Computed values

At the DFT (PBE) level, Zr3C2 (P6_3/mmc) shows a formation energy of -0.77 eV per atom.
When NaMgF3 (Pnma) is measured, the formation enthalpy is -1702 kJ/mol (powder, 298 K, precipitation calorimetry). At the r²SCAN+rVV10 level, NaMgF3 (Pm-3m) shows a formation energy of -3.49 eV per atom.
At the DFT (PBEsol) level, NbP (Fm-3m) shows a formation energy of -0.69 eV per atom.
At the MACE-MPA-0 (machine-learned potential) level, RbBiO2 (R-3m) shows a formation energy of -1.41 eV per atom.
At the DFT-LDA level, GeBiSb3S7 (P3m1) shows a formation energy of -0.33 eV per atom.
According to SevenNet-0 (machine-learned potential), Hf3V2N5 (R-3m) has a formation energy of -1.45 eV per atom.
According to r²SCAN+rVV10, Fe2Co2PdNi3 (Pmm2) (remark: doubtful: it includes the strain energy of another functional's geometry) has a formation energy of -0.07 eV per atom.
According to r2SCAN meta-GGA, a sheet of InGaSe2 (remark: doubtful: it includes the strain energy of another functional's geometry) has a formation energy of -0.65 eV per atom.
At the DFT (PBEsol) level, MgCdSn2Sb4 (I-4) shows a formation energy of -0.04 eV per atom.
According to DFT (PBE), BaCdF2Cl2 (R-3m) has a formation energy of -2.07 eV per atom.
According to DFT (PBEsol), SrPbSn2O6 (P4/mmm) has a formation energy of -1.88 eV per atom.
At the PET-OMat-S (machine-learned potential) level, In3N2P (P3m1) shows a formation energy of 0.08 eV per atom.
At the PET-OMat-S (machine-learned potential) level, CuPtNiAl3 (Amm2) shows a formation energy of -0.61 eV per atom.
At the r2SCAN meta-GGA level, Fe2CoNi (P4/mmm) (remark: doubtful: it includes the strain energy of another functional's geometry) shows a formation energy of -0.09 eV per atom.
In the lab, BN (phase not stated) shows a formation enthalpy of -254.1 kJ/mol (298 K). At the rev-vdW-DF2 level, BN (Fmm2) shows a formation energy of -1.37 eV per atom.
At the DFT (PBEsol) level, Ta3VO10 (Pm) shows a formation energy of -2.72 eV per atom.